Simulation summary

We ran DD-r2SCANH on CaPdO₃ (space group #194) (at 4 GPa) and found that its computed Eg^dir is 3.638 eV.
When Sc₆WO₁₂ (space group #148) is calculated with SCAN0, the computed Eg^dir is 5.882 eV.
When BaSbH (space group #1) is calculated with HSE06, the computed Eg^dir is 1.046 eV.
We ran PBEsol on CSe₂ (carbon diselenide) (space group #136) and found that its computed Eg^dir is 2.184 eV.
When HfBr₂I₂ (space group #65) (on the lattice of PtBr2I2) is calculated with HSEsol, the computed Eg^dir is 1.556 eV.
We ran r2SCAN+D3(BJ) on ZrTiSe₄ (space group #5) and found that its computed Eg^dir is 0.233 eV.
When LaScO₂Se (space group #63) (+3.6% uniaxial strain along [100], other dimensions held) is calculated with AM05, the computed Eg^dir is 2.002 eV.
We ran PBE0 on PbTe (lead(II) telluride) (space group #194) and found that its computed Eg^dir is 2.201 eV. Measurements on PbTe (rocksalt, Fm-3m) find a smallest direct gap of 0.32 eV (300 K, direct).
We ran GLLB-SC on MgHfTiO5 (space group Cmc21) and found that its computed Eg^dir is 5.554 eV.
We ran mBEEF on theta-Al2O3 (space group C2/m) (+1.12% shear strain between [100] and [010]) and found that its computed Eg^dir is 6.121 eV. Measurements on unstrained Al2O3 (α (sapphire), R-3c) find a band gap of 8.8 eV.
When Na₄TeO₅ (space group #79) (-0.5% biaxial strain in the (110) plane) is calculated with HLE16, the computed Eg^dir is 2.650 eV.
When K₃SeO₄F (space group #140) (+0.75% shear strain between [100] and [001]) is calculated with PBE0@PBE, the computed Eg^dir is 7.071 eV.
We ran HSE06 on Ba₃Y₄O₉ (space group #146) (-2% biaxial strain in the (10-10) plane) and found that its computed Eg^dir is 5.000 eV. In the lab, unstrained Ba3Y4O9 (R3) shows a band gap of 5.59 eV (powder, diffuse reflectance).
We ran RS-DDH on PbZn₅S₅Se (space group #156) and found that its computed Eg^dir is 2.190 eV.
When VNbO₅ (space group #129) is calculated with TPSS, the computed Eg^dir is 1.517 eV.
When scheelite lutetium niobate (space group #88) (+2.4% biaxial strain in the (001) plane, other dimensions held) is calculated with r²SCAN, the computed Eg^dir is 4.236 eV.
When Pb₂SnZnS₄ (space group #6) (at 2 GPa) is calculated with HSE06, the computed Eg^dir is 2.116 eV and the directional harmonic mean hole mass ⟨1/mh*⟩⁻¹ is 0.486 mₑ.
When YAgSSe (space group P21) is calculated with PBEsol, the computed Eg^dir is 0.982 eV.
When Mg₂PN₃ (space group #36) (-1.2% biaxial strain in the (100) plane) is calculated with PBEsol, the computed Eg^dir is 4.332 eV.
We ran evGW0@r2SCAN on Ca₂Ga₂O₅ (space group #46) and found that its computed Eg^dir is 4.511 eV.
When Sc2S3 (space group Fddd) (+1.6% uniaxial strain along [001], other dimensions held) is calculated with HSE06, the computed Eg^dir is 2.053 eV, the directional harmonic mean hole mass ⟨1/mh*⟩⁻¹ is 0.529 mₑ, the strain energy per atom is 2.111 meV/atom and the uniaxial tensile stress (negative in compression) is 1.951 GPa. When unstrained Sc2S3 (Fddd) is measured, the band gap is 2.8 eV.
We ran HSE06 on Al₄CN₂S (space group #121) and found that its computed Eg^dir is 1.924 eV, its G_Hill is 98.27 GPa, its E_Hill is 244.9 GPa, its stiffness matrix element C11 is 249.2 GPa, its stiffness matrix element C12 is 116.9 GPa and its stiffness matrix element C13 is 122.9 GPa.
We ran HISS on C₅H₅BrClN (space group #29) and found that its computed Eg^dir is 4.636 eV.
We ran r2SCAN0 on SO₂Cl₂ (sulphuryl chloride) (space group #43) and found that its computed Eg^dir is 6.668 eV.
When La₂Te₃ (lanthanum sesquitelluride) (space group #70) is calculated with r²SCAN, the computed Eg^dir is 1.498 eV. Measurements on La2Te3 (I-43d) find a band gap of 1.4 eV.
We ran PBEsol on Pb₃Cd₂S₄Se (space group #160) and found that its computed Eg^dir is 0.547 eV.
When ramsdellite-type titania (+2.4% uniaxial strain along [001]) is calculated with HSE06, the computed Eg^dir is 4.267 eV, the strain energy per atom is 1.618 meV/atom and the uniaxial tensile stress (negative in compression) is 1.876 GPa. Experimentally, unstrained TiO2 (anatase, I41/amd) has a smallest direct gap of 3.98 eV (experiment quoted from earlier work).
We ran GW (G₀W₀@PBEsol) on XeF₄ (xenon tetrafluoride) (space group #87) (at 2 GPa) and found that its computed Eg^dir is 7.028 eV.
We ran PBEsol on LaZrNO2 (space group Pmma) (on the lattice of LaTiNO2) and found that its computed Eg^dir is 1.204 eV. When unstrained LaZrNO2 (Pnma) is measured, the band gap is 2.8 eV.
We ran M06-HF on alpha-BaCu₂Se₂ (+1.5% biaxial strain in the (001) plane) and found that its computed Eg^dir is 7.030 eV and its median ħω of optical transitions is 11.49 eV. Measurements on BaCu2Se2 (Pnma) find an optical gap of 1.8 eV (roughly, at room temperature, by optical transmission and diffuse reflectance, on a polycrystal).
We ran r2SCAN+D3(BJ) on In₂Al₂STe₃ (space group #156) (on the lattice of In2Ga2STe3) and found that its computed Eg^dir is 0.796 eV.
We ran GLLB-SC on WTe2 (space group P-6m2) (-1.5% biaxial strain in the (0001) plane, other dimensions held) and found that its computed Eg^dir is 1.542 eV.